## Ba6SeSTe4 (C2/m)
HLE17 results
calculated smallest direct gap: 2.656 eV

## Be2SnGeBi2As2 (C2)
HISS results
remark: doubtful
calculated smallest direct gap: 0.638 eV

## B4P2AsSb (P-4m2)
HISS results
lowest zone-center optical phonon frequency (negative if imaginary): 139.2 cm⁻¹

## SrCaSSe (R3m)
DFT-HSE06 results
calculated energy band gap: 3.15 eV

## RuSn2 (I4/mcm), -1% equibiaxial strain in (110)
DFT-PBEsol results
lowest zone-center optical phonon frequency (negative if imaginary): 65.12 cm⁻¹

## Rb2LiAlF6 (Fm-3m)
DFT-PBEsol results
cell volume per atom: 13.1 Å3/atom

## BaSrS2O8 (R-3), P = 10 GPa
DFT-PBEsol results
remark: without LO-TO splitting
highest optical phonon frequency at Γ: 1165 cm⁻¹

## Li2SiSe3 (Cc)
DFT-HSE06 results
formation energy from the elements: -0.99 eV per atom

## Sc2PC (R-3m)
MACE-MPA-0 (machine-learned potential) results
second-order elastic constant C44: 100.4 GPa
Poisson's ratio ν_H in the Hill approximation: 0.279
polycrystalline P-wave velocity: 7.854 km/s
transverse acoustic velocity v_T in polycrystalline form: 4.348 km/s
Debye temperature from elastic constants: 578.9 K

## WMo5Pt2 (P-4m2)
PET-OMat-S (machine-learned potential) results
VRH shear modulus G: 76.57 GPa
polycrystalline Young's modulus (Hill): 208.6 GPa
second-order elastic constant C11: 412.4 GPa
second-order elastic constant C12: 176.3 GPa
second-order elastic constant C13: 169.1 GPa
second-order elastic constant C33: 417.5 GPa

## CrSn2 (I4/mmm)
DFT (LDA) results
cell volume per atom: 17.7 Å3/atom
expt.: CrSn2 (Fddd): volume 19.68 Å³/atom (diffraction)

## Mg5Zn (R32)
HISS results
calculated energy band gap: 0.00 eV

## Hg4Te3Se (Pm)
HSE12s+SOC results
remark: doubtful: it includes the strain energy of another functional's geometry
enthalpy of mixing ΔH_mix from the Pnma end members HgSe and HgTe: 7.043 meV/atom

## NbMoSi4 (P4/mmm)
DFT-PBEsol results
N(E) within ~0.2 eV of E_F: 0.244 states/eV per atom
VRH shear modulus G: 160.4 GPa
polycrystalline Young's modulus (Hill): 379.8 GPa
second-order elastic constant C11: 321.0 GPa
second-order elastic constant C12: 149.7 GPa
second-order elastic constant C13: 103.0 GPa

## Ca2Pd3Ga (R-3m)
DFT-PBEsol results
cell volume per atom: 18.3 Å3/atom

## Ti4GaC2As (P-6m2)
SOGGA results
N(E) within ~0.2 eV of E_F: 0.527 states/eV per atom